DFT results

DFT (PBEsol) gives triclinic GeCSi4(110) [P-1, #2] (9.2 Å film) a mean nearest-neighbor separation of 2.004 angstrom, an extent of the slab's atomic coordinates along the surface normal of 8.294 angstrom and a shortest interatomic contact of 1.874 angstrom. DFT (PBE) predicts that rhombohedral CaCo4O8 [R-3m, #166] has a maximum local spin moment of 0.421 Bohr magnetons. HSE06@PBE gives hexagonal HfSiC2(10-10) [P63mc, #186] (8.8 Å film) a valence band maximum below the vacuum level of 4.87 eV. DFT (PBE) predicts that the (010) surface of Y2Cl3 [C2/m] (7.7 Å film) has a valence band maximum below the vacuum level of 2.95 eV. DFT-LDA gives a sheet of tetragonal SiS2 (silicon disulfide) [P42/nmc, #137] (2 layers) a valence band maximum below the vacuum level of 5.74 eV. DFT (PBEsol) predicts that a neutral Pb vacancy in PbGe7 [P3m1] (32-atom cell) has a near-Fermi-level density of states (DOS, window half-width ≈ 0.4 eV) of 0.263 states/eV per atom. PBE+D3(BJ) predicts that a neutral Zn-on-Mg antisite defect (Zn(Mg)) (site 3 of 3) in trigonal Mg3Zn3S5Se [P3m1, #156] (36-atom cell, from the pure elements) (remark: doubtful: it includes the strain energy of another functional's geometry) has an energy of formation of 1.33 eV. r2SCAN+rVV10 predicts that a Rb substitutional on Cs (Rb(Cs)) in β-cesium chloride (1 in 16) (remark: doubtful: it includes the strain energy of another functional's geometry) has a substitution energy E_sub of 0.10 eV. DFT (PBE) gives the (10-10) surface of GaSe [P63/mmc] (9.8 Å film) a calculated band gap E_g of 0.00 eV. Measurements on bulk GaSe (phase not stated) find a band gap of 2.05 eV (298 K). HSE06@PBE predicts that a sheet of orthorhombic ordered W0.5Mo0.5Se2 [Pmmn, #59] (1 layer) has a valence band maximum below the vacuum level of 5.32 eV. PET-OMAD-S (machine-learned potential) gives Ti2NP [R-3m] an elastic modulus C44 of 123.3 GPa, a ν_VRH of 0.277, a longitudinal wave velocity of the polycrystalline aggregate of 8.139 km/s, a polycrystalline shear wave velocity of 4.517 km/s and a θ_D^el of 655.3 K. revPBE+D3(BJ) gives a neutral Bi-on-Te antisite defect (Bi(Te)) (next to 2 Bi and 1 Sb) in a sheet of BiSbTe3 (20-atom cell) (remark: doubtful) a vacuum work function of 4.61 eV. CHGNet 0.3.0 (machine-learned potential) gives monoclinic NbWCN [Cm, #8] an atomic volume of 10.9 A^3/atom. SevenNet-0 (machine-learned potential) predicts that Ni8Mg3MnSn4 [Pm-3m] has a polycrystalline shear modulus in the Voigt-Reuss-Hill approximation of 19.39 GPa, an aggregate Young's modulus Y (VRH) of 55.39 GPa, a highest zone-center phonon frequency of the computed cell of 262.1 cm⁻¹, an E_mix (ref. Ni2MnSn and Ni2MgSn, both Fm-3m) of -0.569 meV atom⁻¹ and a ν_VRH of 0.428. r2SCAN meta-GGA gives Cu3Au-type HfIr3(111) (4.5 Å film) a near-Fermi-level density of states (DOS, window half-width ≈ 0.2 eV) of 0.666 states/eV per atom. SevenNet-0+D3(BJ) (machine-learned potential) predicts that triclinic ordered Li2Si0.5Ge1.5O5 [P1, #1] has an E_mix (ref. Li2Si2O5 and Li2Ge2O5, both Ccc2) of 3.011 meV atom⁻¹. rigid-ion Morse (force field) gives monoclinic TiSnGe4O12 [C2, #5] a bulk modulus B_0 of 112 GPa. MS2 predicts that the (010) surface of TaVO5 [P21/m] (9.3 Å film) has a valence band maximum below the vacuum level of 6.51 eV. GFN1-xTB (tight binding) predicts that trigonal NbSSe [P3m1, #156] has a near-Fermi-level density of states (DOS, window half-width ≈ 0.4 eV) of 1.034 states/eV per atom. HSE06@PBE predicts that rhombohedral GaAlO3(11-20) [R3c, #161] (9.8 Å film) has a calculated band gap E_g of 3.98 eV. Measurements on GaAlO3 (alloy, R-3c) find a band gap of 6.45 eV (film, XPS energy-loss onset). DFT (PBEsol) predicts that a neutral missing N atom (V(N)) in a sheet of HfNI (hafnium nitride iodide) (under -2% of biaxial strain in its plane, 24-atom cell) (remark: doubtful) has a vacuum work function of 3.87 eV. DFT (PBEsol) gives half-Heusler ScAuSn [F-43m] a unit-cell edge length a of 6.417 angstrom. Measurements on it find a = 6.422 Å (MgAgAs type, X-ray powder diffraction). DFT (PBE) gives rhombohedral ordered AlP0.75As0.25 [R3m, #160] a bulk modulus B_0 of 79 GPa. DFT (PBEsol) gives beta-gallium oxide(100) (11.9 Å film) a mean nearest-neighbor separation of 1.867 angstrom, an extent of the slab's atomic coordinates along the surface normal of 10.06 angstrom and a shortest interatomic contact of 1.831 angstrom.